First-principles data

DFT-LDA predicts that SrZrFe₄ in F4̄3m (ferromagnetic) has a theoretical energy band gap of 0.00 eV. DFT (PBE) gives LaOCl in P4/nmm a theoretical energy band gap of 4.03 eV. SCAN predicts that ordered In₀.₂₅Al₀.₇₅ in P6₃/mmc has a theoretical energy band gap of 0.00 eV. HSE06@PBE gives MgZnO2 in Pm (-2.25% biaxial strain in the (001) plane) a theoretical energy band gap of 3.49 eV. When MgZnO2 (alloy, P63mc) is measured, the band gap is 4.5 eV (film). GW (G₀W₀@PBEsol) predicts that ordered Ga₀.₅Al₀.₅N in P3m1 has a theoretical energy band gap of 3.96 eV. GW (G₀W₀@PBE) gives MgGeN₂ in P3m1 a theoretical energy band gap of 1.00 eV. As measured, MgGeN2 (Pna21) has a band gap of 4.28 eV (film, optical transmittance). DFT (PBEsol) predicts that Hf₃N₂ in R3m (-1.6% isotropic strain within the (101̄0) plane) has a theoretical energy band gap of 0.00 eV. LAK gives NaSrNbBiO₆ in F4̄3m a theoretical energy band gap of 0.00 eV. RPBE predicts that MnCuTe2 in P-3m1 (on the lattice of MnFeTe2) has a theoretical energy band gap of 0.00 eV. PBEsol0 predicts that h-ScN in P6₃/mmc has a theoretical energy band gap of 2.09 eV. When ScN (Fm-3m) is measured, the band gap is 0.9 eV. hybrid DFT (HSE06) predicts that VPtS₄ in P2/m has a theoretical energy band gap of 0.00 eV. DFT (PBE) gives NbTi2Mo3N6 in P3m1 (at 7.5 GPa) a theoretical energy band gap of 0.00 eV. HSE06@PBE gives Li₂Ca₂Mg₂O₅ in P3̄m1 (in the Li₂Sr₂Mg₂O₅ lattice) a theoretical energy band gap of 5.19 eV. HSE06@PBE gives rock-salt KCl in Fm3̄m a theoretical energy band gap of 6.52 eV. In experiments on it, the band gap is 8.68 eV (from Wannier series limit, n=1 and 2 lines, optical exciton series). hybrid DFT (HSE06) predicts that TeBr₂ in P4₂/mnm (external pressure of 1 GPa) has a theoretical energy band gap of 1.39 eV. hybrid DFT (HSE06) predicts that half-Heusler ScNiBi in F4̄3m has a theoretical energy band gap of 0.29 eV.